According to LDA, delafossite CuGaO₂ (space group No. 166) ((0001) plane strained biaxially by +2%) has a volume per atom of 10.9 Å³/atom. As measured, unstrained CuGaO2 (R-3m) has a volume of 11.32 Å³/atom (diffraction).
According to LDA, ZrNbN₂ (zirconium niobium nitride) (space group No. 187) has a volume per atom of 10.9 Å³/atom.
According to non-SCC DFTB (tight binding), beta-cristobalite SiO₂ (space group No. 122) ((001) plane strained biaxially by +1.5%) has a volume per atom of 14.4 Å³/atom. Measurements on unstrained SiO2 (P3121) find a volume of 12.58 Å³/atom (diffraction).
At the LDA level, hcp Mg (space group No. 194) (P = 1 GPa) shows a volume per atom of 21.1 Å³/atom. In experiments on Mg (P63/mmc) at ambient pressure, the volume is 23.24 Å³/atom (diffraction).
According to optB88-vdW, Cs₂SnBr₂Cl₄ (space group No. 139) has a volume per atom of 32.6 Å³/atom.
According to LDA, Sc₃AlN₄ (scandium aluminum nitride) (space group No. 166) has a volume per atom of 10.2 Å³/atom.
According to GFN1-xTB (tight binding), zinc-blende BeSe (space group No. 216) (-2.4% [110] uniaxial strain) has a volume per atom of 16.7 Å³/atom.
At the PBEsol level, Nb₂VN₃ (niobium vanadium nitride) (space group No. 187) shows a volume per atom of 9.9 Å³/atom.
According to PET-MAD-S 1.6 (machine-learned potential), La₃CdHg₂ intermetallic (space group No. 164) has a volume per atom of 29.8 Å³/atom.
According to r²SCAN, Ta (space group Im-3m) (+0.5% biaxial strain in the (001) plane) has a volume per atom of 18.1 Å³/atom. In the lab, unstrained Ta (Im-3m) shows a volume of 18.01 Å³/atom (diffraction).
According to PBEsol+U, ZnSiN₂ (space group No. 156) ((0001) plane strained biaxially by -2%) has a volume per atom of 9.9 Å³/atom.
At the PBEsol level, L12 AuCu3 (space group Pm-3m) shows a volume per atom of 12.8 Å³/atom. Measurements on it find a volume of 13.08 Å³/atom (diffraction).
At the LDA level, Ga₂AlP₂N (space group No. 119) shows a volume per atom of 16.6 Å³/atom.
At the PBEsol level, SrCaTe₂ (strontium calcium telluride) (space group No. 123) shows a volume per atom of 33.7 Å³/atom.
According to LDA, Ba₂SO (space group No. 123) has a volume per atom of 26.4 Å³/atom.
At the LDA level, zinc-blende GaN shows a volume per atom of 11.5 Å³/atom. In experiments on GaN (P63mc), the volume is 11.52 Å³/atom (diffraction).
At the GFN1-xTB (tight binding) level, chalcopyrite Ga2PAs (space group I-42d) shows a volume per atom of 23.2 Å³/atom.
According to PBEsol, AlCu intermetallic (space group No. 156) has a volume per atom of 13.5 Å³/atom. Measurements on AlCu (C2/m) find a volume of 14.03 Å³/atom (diffraction).
At the PET-OMAD-S (machine-learned potential) level, Ga₂BAs₂Sb (space group No. 119) shows a volume per atom of 21.0 Å³/atom.
According to MS2, rock-salt KI has a volume per atom of 44.5 Å³/atom. Experiment gives KI (Fm-3m) a volume of 44.09 Å³/atom (diffraction).
According to PBE, Li8Se3O (space group Pm-3m) has a volume per atom of 15.4 Å³/atom.
According to RPBE, V (space group No. 229) has a volume per atom of 13.9 Å³/atom. Measurements on it find a volume of 13.88 Å³/atom (diffraction).
At the PBEsol level, beta-HgS (space group F-43m) (at 2 GPa) shows a volume per atom of 24.8 Å³/atom. Experiment gives HgS (F-43m) at ambient pressure a volume of 25.05 Å³/atom (diffraction).
At the PBE level, rock-salt ZrC (space group No. 225) (P = 8 GPa) shows a volume per atom of 12.6 Å³/atom. When ZrC (Fm-3m) at ambient pressure is measured, the volume is 12.98 Å³/atom (298 K, diffraction).